Calculated properties

Experimentally, Ni0.5Pt0.5 (alloy, Fm-3m) has a saturation moment per atom of 0.22 μB (average moment per atom).
Q: What does PBE give for L10 NiPt?
A: The magnetic moment per atom is 0.5 Bohr magnetons per atom.

Q: What does r²SCAN+rVV10 give for a (100) film of CoAl6 (about 9 Å thick ({310} on the underlying cubic axes), with Fe for the outermost Al) (remark: doubtful)?
A: The magnetic moment per atom is 0.2 Bohr magnetons per atom.